Computed values

With PET-OMat-S (machine-learned potential), we obtain for rhombohedral intermetallic Ni4AuCuSn2 [R-3m] an elastic constant C11 of 228.2 GPa, an elastic constant C12 of 119.9 GPa, an elastic constant C13 of 99.80 GPa, an elastic constant C33 of 228.4 GPa and an elastic constant C44 of 23.93 GPa.

With PET-OMAD-S (machine-learned potential), we obtain for tetragonal Al2AsGa4N8Sc [I-4m2] an elastic constant C11 of -54.64 GPa, an elastic constant C12 of 417.7 GPa, an elastic constant C13 of 134.4 GPa, an elastic constant C33 of 218.7 GPa and an elastic constant C44 of -25.10 GPa.

With PET-OMat-S (machine-learned potential), we obtain for PbCdSe2 [P3m1] an elastic constant C11 of 43.18 GPa, an elastic constant C12 of 25.11 GPa, an elastic constant C13 of 27.16 GPa, an elastic constant C33 of 49.42 GPa and an elastic constant C44 of -3.85 GPa.

With DFT (LDA), we obtain for cubic sodium oxide (Na2O) [Pn-3m] (at the lattice parameters of Ag2O) an elastic constant C11 of 53.04 GPa, an elastic constant C12 of 76.56 GPa and an elastic constant C44 of 5.08 GPa.

Calculations on tetragonal intermetallic WAl [P4/mmm] with optB88-vdW (remark: doubtful: the cell is unstable against strain in DFT) yield an elastic constant C11 of 417.9 GPa, an elastic constant C12 of 79.10 GPa, an elastic constant C13 of 116.1 GPa, an elastic constant C33 of 306.2 GPa and an elastic constant C44 of 71.01 GPa.

With PET-OMat-S (machine-learned potential), we obtain for rhombohedral barium lanthanum iron oxide (BaLa2FeO6) [R-3] an elastic constant C11 of 101.9 GPa, an elastic constant C12 of 157.9 GPa, an elastic constant C13 of 16.71 GPa, an elastic constant C33 of 70.40 GPa and an elastic constant C44 of -108.8 GPa.

With PET-OMat-S (machine-learned potential), we obtain for TiVO4 [I-4m2] an elastic constant C11 of 105.0 GPa, an elastic constant C12 of 334.4 GPa, an elastic constant C13 of 128.5 GPa, an elastic constant C33 of 188.7 GPa and an elastic constant C44 of 44.02 GPa.

Calculations on wurtzite AlN (at the lattice parameters of WN) with PET-MAD-S 1.6 (machine-learned potential) yield an elastic constant C11 of 411.8 GPa, an elastic constant C12 of 164.9 GPa, an elastic constant C13 of -138.3 GPa, an elastic constant C33 of -316.7 GPa and an elastic constant C44 of 45.19 GPa. Measurements on unstrained AlN (P63mc) find a C12 of 148.5 GPa (single crystal, 300 K) and a C44 of 124.6 GPa (single crystal, ultrasonic pulse-echo). Measurements on unstrained AlN (wurtzite, P63mc) find a C11 of 410 GPa (300 K), a C13 of 101 GPa and a C33 of 395 GPa.